First-principles data

formula & space group & theory & remark & V/N [Å³ per atom] & expt. \\
\hline
hcp Rh & P63/mmc & MACE-MPA-0 (machine-learned potential) & - & 14.1 & Rh (Fm-3m): volume 13.75 Å³/atom (diffraction) \\
SrIrO3 & Cmcm & LAK & doubtful & 12.8 & - \\
SrCaSn2O6 & I-42m & vdW-DF-cx & - & 13.2 & - \\
NiPdSi2 & P21/m, no. 11 & SevenNet-0 (machine-learned potential) & - & 13.7 & - \\
GeCSi2O8 & C2 & DFT-PBE & - & 12.4 & - \\
LuAsO4 & I41/amd, no. 141 & DFT-PBE & - & 13.1 & volume 12.53 Å³/atom (diffraction) \\
PbNa & P4/mmm, no. 123 & MACE-MPA-0 (machine-learned potential) & - & 29.2 & PbNa (I41/acd): volume 31.04 Å³/atom (diffraction) \\
CuAgIn2Se4 & I-4 & DFT-PBEsol & - & 25.7 & - \\
InSc2Y2N5 & C2/m, no. 12 & DFT-PBE & - & 13.1 & - \\
SnSi7 & R3 & GFN1-xTB (tight binding) & - & 20.5 & - \\
K2PbPCl & Cmmm & SevenNet-l3i5 (machine-learned potential) & doubtful: it relaxed to a cell whose proportions differ from the given one's by over 8% & 34.9 & - \\
AlScYN3 & P3m1, no. 156 & DFT (LDA) & - & 11.0 & - \\
RhSb3 & Im-3 & PET-OMat-S+D3(BJ) (machine-learned potential) & - & 24.8 & volume 24.59 Å³/atom (diffraction) \\
AlCu & R-3m & DFT-PBEsol & - & 13.2 & AlCu (C2/m): volume 14.03 Å³/atom (diffraction) \\
Au3SbS3 & R3c & SevenNet-l3i5 (machine-learned potential) & - & 23.9 & - \\
MnCo & Pm-3m, no. 221 & MEAM (force field) & - & 11.4 & - \\
ilmenite-type ZnGeO3 & - & rigid-ion Morse (force field) & - & 9.7 & - \\
ordered In0.4Al0.6As0.8P0.2 & Imm2, no. 44 & MACE-MPA-0 (machine-learned potential) & - & 24.9 & - \\
Cu4BrCl3 & P-43m & PET-OMAD-S+D3(BJ) (machine-learned potential) & - & 18.6 & - \\
AlGaO3 & R-3, no. 148 & PBE+D3 & - & 9.4 & - \\
sudovikovite (PtSe2) & - & r2SCAN+D3(BJ) & - & 20.9 & volume 20.18 Å³/atom (diffraction) \\
Ga4InAlN6 & Cm, no. 8 & DFT-PBE & - & 12.2 & - \\
Ga2NP & P3m1 & DFT-PBE & - & 16.1 & - \\
PbSnSe2 & P4/mmm, no. 123 & PET-MAD-S 1.6 (machine-learned potential) & - & 28.5 & - \\